Simulation summary

formula & space group & theory & result & observed \\
\hline
CrSb2 & Pnnm & vdW-DF3-opt2 & lattice constant a 6.002 Å; lattice constant b 6.859 Å; lattice constant c 3.293 Å & a = 6.02 Å (γ oP6, on the paper's own axes) \\
B1 NaI & - & BEEF-vdW & lattice constant a 6.537 Å & a = 6.473 Å \\
MoSi2-type Hf2Cu & I4/mmm & DFT (PBEsol) & lattice constant a 3.138 Å; lattice constant c 11.011 Å & a = 3.17, c = 11.133 Å (diffraction) \\
tetragonal copper antimonide (Cu$_2$Sb) & P4/nmm & AM05 & lattice constant a 3.949 Å; lattice constant c 6.062 Å & a = 4, c = 6.103 Å (C38 type, tetragonal, X-ray diffraction) \\